First-principles data

TiScC2 [#166] by DFT (PBEsol) → lattice constant a 3.136 Å, lattice constant c 15.57 Å, density 4.390 g/cm³, mean distance to the nearest neighbour 2.199 Å, shortest distance from Ti to its first shell of neighbours 2.169 Å, longest distance from Ti to its first shell of neighbours 2.169 Å
MoWN2 [#156] by DFT (PBE) → lattice constant a 5.733 Å, lattice constant c 5.722 Å, density 12.55 g/cm³, mean distance to the nearest neighbour 2.161 Å, shortest distance from N to its first shell of neighbours 2.140 Å, longest distance from N to its first shell of neighbours 2.239 Å
PbZnSe2 [R-3m] by DFT (PBEsol) → lattice constant a 3.986 Å, lattice constant c 20.02 Å, density 7.786 g/cm³, mean distance to the nearest neighbour 2.767 Å, shortest distance from Se to its first shell of neighbours 2.681 Å, longest distance from Se to its first shell of neighbours 3.023 Å
CeB6 [#221], -0.5% strain applied along the [111] axis by DFT (PBE) → lattice constant a 4.115 Å, density 4.886 g/cm³, mean distance to the nearest neighbour 1.831 Å, shortest distance from Ce to its first shell of neighbours 3.008 Å, longest distance from Ce to its first shell of neighbours 3.028 Å, mean transverse strain 0.158 % [experimental value: unstrained CeB6 (D2_1 (CaB6 type), Pm-3m): a = 4.13 Å; unstrained CeB6 (cubic, Pm-3m): density = 4.87 g/cm³]
PtRuNa4Sb4 [#12], +2.25% strain applied along the [010] axis by r2SCAN meta-GGA → lattice constant a 13.99 Å, lattice constant b 6.391 Å, lattice constant c 5.722 Å, density 5.689 g/cm³, mean distance to the nearest neighbour 2.835 Å, shortest distance from Ru to its first shell of neighbours 2.640 Å
AlSc3N4 [#65], -1% strain applied along the [001] axis by DFT-LDA → lattice constant a 6.135 Å, lattice constant b 8.762 Å, lattice constant c 3.045 Å, density 4.421 g/cm³, mean distance to the nearest neighbour 2.145 Å, shortest distance from Sc to its first shell of neighbours 2.161 Å
ReWO6 [#123], (110) in-plane biaxial strain of +1.5% by DFT (PBE) → lattice constant a 3.821 Å, lattice constant c 7.745 Å, density 6.848 g/cm³, mean distance to the nearest neighbour 1.911 Å, shortest distance from W to its first shell of neighbours 1.910 Å, longest distance from W to its first shell of neighbours 1.959 Å
Mo3TiN2 [#44], (001) in-plane biaxial strain of -1% by DFT (PBE) → lattice constant a 4.203 Å, lattice constant b 4.220 Å, lattice constant c 8.044 Å, density 8.467 g/cm³, mean distance to the nearest neighbour 2.096 Å, shortest distance from Mo to its first shell of neighbours 2.102 Å
CdZn3O4 [P-4m2] by r2SCAN meta-GGA → lattice constant a 3.295 Å, lattice constant c 9.500 Å, density 5.999 g/cm³, mean distance to the nearest neighbour 2.007 Å
Nb2TaTiN4 [#123], pressurized to 4.5 GPa by DFT (PBEsol) → lattice constant a 3.060 Å, lattice constant c 8.612 Å, density 9.694 g/cm³, mean distance to the nearest neighbour 2.124 Å, shortest distance from N to its first shell of neighbours 2.104 Å, longest distance from N to its first shell of neighbours 2.202 Å
Lu2O3 [Ia-3] by DFT (PBE) → lattice constant a 10.47 Å, density 9.213 g/cm³, mean distance to the nearest neighbour 2.219 Å, shortest distance from Lu to another atom 2.215 Å [experimental value: a = 10.391 Å, density = 9.42 g/cm³ (cubic, 293 K)]
EuAg5 [P6/mmm], -0.5% biaxial strain in the (0001) plane by DFT (PBE) → lattice constant a 5.643 Å, lattice constant c 4.714 Å, density 8.832 g/cm³, mean distance to the nearest neighbour 2.909 Å, shortest distance from Eu to its first shell of neighbours 3.258 Å, longest distance from Eu to its first shell of neighbours 3.676 Å [experimental value: unstrained EuAg5 (P6/mmm): a = 5.62, c = 4.644 Å (diffraction)]
Ge2Si [I-4m2] by r2SCAN meta-GGA → lattice constant a 3.954 Å, lattice constant c 16.72 Å, density 4.405 g/cm³, mean distance to the nearest neighbour 2.412 Å, shortest distance from Ge to its first shell of neighbours 2.404 Å, longest distance from Ge to its first shell of neighbours 2.443 Å
YLu2ScO6 [R3] by r2SCAN meta-GGA → lattice constant a 5.652 Å, lattice constant c 15.46 Å, density 6.751 g/cm³, mean distance to the nearest neighbour 2.152 Å, shortest distance from Y to its first shell of neighbours 2.188 Å, longest distance from Y to its first shell of neighbours 2.424 Å
Zn2SSe [#156], +4.5% strain applied along the [11-20] axis by DFT (PBE) → lattice constant a 3.936 Å, lattice constant c 6.421 Å, density 4.526 g/cm³, mean distance to the nearest neighbour 2.389 Å, shortest distance from S to its first shell of neighbours 2.360 Å, longest distance from S to its first shell of neighbours 2.430 Å
TaZrBa2O6 [#123] by r2SCAN meta-GGA → lattice constant a 4.147 Å, lattice constant c 8.320 Å, density 7.460 g/cm³, mean distance to the nearest neighbour 2.229 Å
Al2B3N5 [#5] by DFT (PBEsol) → lattice constant a 8.591 Å, lattice constant b 3.959 Å, lattice constant c 6.077 Å, density 3.447 g/cm³, mean distance to the nearest neighbour 1.641 Å, β of the conventional cell 133.2 °
Ge5Sn3 [#156], -2.4% strain applied along the [0001] axis by DFT (PBE) → lattice constant a 4.328 Å, lattice constant c 13.78 Å, density 5.344 g/cm³, mean distance to the nearest neighbour 2.562 Å, shortest distance from Sn to its first shell of neighbours 2.639 Å, longest distance from Sn to its first shell of neighbours 2.837 Å
GeNiSi [#216] by DFT (PBEsol) → lattice constant a 5.539 Å, density 6.232 g/cm³, mean distance to the nearest neighbour 2.398 Å, shortest distance from Ge to its first shell of neighbours 2.398 Å, longest distance from Ge to its first shell of neighbours 2.398 Å
Al12CuIr3 [#25], pressurized to 10 GPa by r2SCAN meta-GGA → lattice constant a 4.278 Å, lattice constant b 7.543 Å, lattice constant c 7.101 Å, density 6.985 g/cm³, mean distance to the nearest neighbour 2.437 Å, shortest distance from Cu to its first shell of neighbours 2.353 Å
rutile RuO2, pressurized to 6 GPa by DFT (PBEsol) → lattice constant a 4.428 Å, lattice constant c 3.084 Å, density 7.309 g/cm³, mean distance to the nearest neighbour 1.917 Å, shortest distance from Ru to its first shell of neighbours 1.917 Å, longest distance from Ru to its first shell of neighbours 1.962 Å [experimental value: RuO2 (tetragonal, P42/mnm) at ambient pressure: a = 4.49, c = 3.11 Å, density = 6970 kg/m³ (298 K)]
SnTlFe3 [#62] by DFT (PBE) → lattice constant a 7.317 Å, lattice constant b 5.382 Å, lattice constant c 8.424 Å
Zr2SSeTe2 [P3m1], -2% uniaxial strain along [1-100] by PBE+D3(BJ) → lattice constant a 3.687 Å, lattice constant c 13.09 Å, density 5.838 g/cm³, mean distance to the nearest neighbour 2.714 Å, shortest distance from S to its first shell of neighbours 2.544 Å, longest distance from S to its first shell of neighbours 2.548 Å
BiSbTe2 [#156], (0001) in-plane biaxial strain of -2.4% by PBE+D3(BJ) → lattice constant a 4.258 Å, lattice constant c 24.24 Å, density 7.668 g/cm³, mean distance to the nearest neighbour 3.036 Å, shortest distance from Te to its first shell of neighbours 2.992 Å, longest distance from Te to its first shell of neighbours 3.409 Å